Nb$_5$Zr$_2$C$_2$ (P4/nmm) by DFT (r2SCAN) → D$_{calc}$ 7.72 g/cm³, signed distance to the hull of all other phases (positive above) 27 meV atom⁻¹, crystal binding energy relative to isolated atoms 6.96 eV/atom, density of states at the Fermi level 0.84 per eV per atom
NaF (P6$_3$/mmc) by hybrid DFT (HSE06) → calculated lowest direct bandgap 8.53 eV [measured: NaF (Fm-3m): band gap 11.5 eV]
Sc3Co2NiC3 (Cccm), no spin by DFT (r2SCAN) → calculated VBM–CBM gap 0.00 eV
Au$_4$Tl$_2$Se$_3$ (Pmmn) by r²SCAN+rVV10 → cell volume per atom 25.0 Å³/atom
FeAgTl$_2$F$_6$ (Fm$\bar{3}$m) by r²SCAN+rVV10 → D$_{calc}$ 7.20 g/cm³, signed distance to the hull of all other phases (positive above) -12 meV atom⁻¹, crystal binding energy relative to isolated atoms 3.93 eV/atom
ZnPbCs$_2$F$_6$ (Fm$\bar{3}$m) by HSE06 with spin-orbit coupling → E$_g$,dir − E$_g$ (HSE06+SOC) 0.58 eV, E$_g$(HSE06) − E$_g$(HSE06+SOC) 0.72 eV
CsBaF3 (Pnma) by hybrid DFT (HSE06) → calculated lowest direct bandgap 7.73 eV
K2Se2S (Cmc21) by DFT (r2SCAN) → magnetic moment per atom 0.00 μ_B/atom
rutile VO2 (P42/mnm) by hybrid DFT (HSE06) → max. atomic moment 0.82 Bohr magnetons, J$_s$ 0.40 T, E(lowest non-FM order) − E(FM) 4 meV per magnetic atom
NaMgNbO4 (C2) by DFT (r2SCAN) → magnetic moment per atom 0.00 μ_B/atom
Ba2NdBiO6 (C2/m) by r²SCANh (remark: 4f moments left out) → magnetic moment per atom 0.00 μ_B/atom
WC (Pm$\bar{3}$m) by DFT (r2SCAN) → D$_{calc}$ 13.13 g/cm³, crystal binding energy relative to isolated atoms 7.10 eV/atom, density of states at the Fermi level 0.62 per eV per atom [measured: WC (hexagonal, P-6m2): cohesive energy 8.31 eV per atom (atomization energy from thermochemical data at 298 K); WC (α, hexagonal, P-6m2): density 15.7 g/cm³ (293 K)]
Hf$_4$Y$_2$O$_5$N$_4$ (C2/m) by hybrid DFT (HSE06) → calculated lowest direct bandgap 4.24 eV
Be$_2$Co$_2$Gd (I4/mmm) by DFT (r2SCAN) → formation energy 0.01 eV/atom
PbW3O9 (Cmcm) by DFT (r2SCAN) → cell volume per atom 13.9 Å³/atom
Zr2Se5S (P-1) by r²SCAN+rVV10 → cell volume per atom 23.4 Å³/atom
T1-phase NbNaO$_3$ (Cmcm) by DFT (PBE) → magnetic moment per atom 0.00 μ_B/atom
Mn$_5$Ge$_3$N (P6$_3$/mcm) by DFT (r2SCAN) → D$_{calc}$ 7.13 g/cm³, signed distance to the hull of all other phases (positive above) 62 meV atom⁻¹, crystal binding energy relative to isolated atoms 3.85 eV/atom, density of states at the Fermi level 0.37 per eV per atom
NaLi2AlF6 (P42/n) by DFT (r2SCAN) → D$_{calc}$ 3.04 g/cm³, signed distance to the hull of all other phases (positive above) 12 meV atom⁻¹, crystal binding energy relative to isolated atoms 4.76 eV/atom
MnPaSi$_2$ (Pnma) by DFT (r2SCAN) → magnetic moment per atom 0.00 μ_B/atom
2H-AgNiO2 (P63/mmc) by DFT (r2SCAN) → formation energy -0.81 eV/atom
Cs3K2Au5 (R-3m) by hybrid DFT (HSE06) → calculated VBM–CBM gap 0.64 eV
Ti$_2$FeRbO$_6$ (P2/m) by DFT (r2SCAN) → formation energy -2.63 eV/atom
CrV$_3$ (Fm$\bar{3}$m) by DFT (PBE) → magnetic moment per atom 0.00 μ_B/atom